DFT results

InBNSb (R3m) was studied in DFT-PBE, where its V/N equals 17.8 A^3/atom.
In5GaAs6 (Cm, No. 8) (under biaxial strain of +2.4% in the (001) plane) was studied in AM05, where its V/N equals 28.7 A^3/atom.
GaScIn2N4 (Cm) was studied in DFT (r2SCAN), where its V/N equals 11.6 A^3/atom.
Within DFT (r2SCAN), GaBN2 (P-4m2, No. 115) is found to have a V/N of 8.4 A^3/atom.
Within WC, ordered AgGa0.5Al0.5S2 (I-4, No. 82) is found to have a V/N of 21.0 A^3/atom.
GeSi2N4 (Pm, No. 6) ([100] axis strained uniaxially by +0.8%) was studied in PET-MAD-S 1.6 (machine-learned potential), where its V/N equals 11.1 A^3/atom.
Within Tersoff (force field), ordered Ge0.25Si0.75 (P3m1, No. 156) (under biaxial strain of +2% in the (10-10) plane) is found to have a V/N of 21.2 A^3/atom.
Measurements on PbTe (Fm-3m) at ambient pressure find a volume of 33.61 Å³/atom (298 K, diffraction). rocksalt PbTe (Fm-3m, No. 225) (under 6 GPa pressure) was studied in DFT (r2SCAN), where its V/N equals 31.1 A^3/atom.
TiNbAlC (P-6m2, No. 187) (under biaxial strain of +1.6% in the (0001) plane) was studied in PET-OMAD-S (machine-learned potential), where its V/N equals 14.2 A^3/atom.
ordered In0.4Al0.6As (R3m, No. 160) was studied in DFT-PBEsol, where its V/N equals 24.9 A^3/atom.
ordered Hf0.5Zr0.5NbO4 (Pmm2, No. 25) (under biaxial strain of +0.5% in the (001) plane) was studied in PET-MAD-S 1.6 (machine-learned potential), where its V/N equals 10.9 A^3/atom.
Within DFT-PBEsol, Li2Fe2CS (P4mm) is found to have a V/N of 11.0 A^3/atom.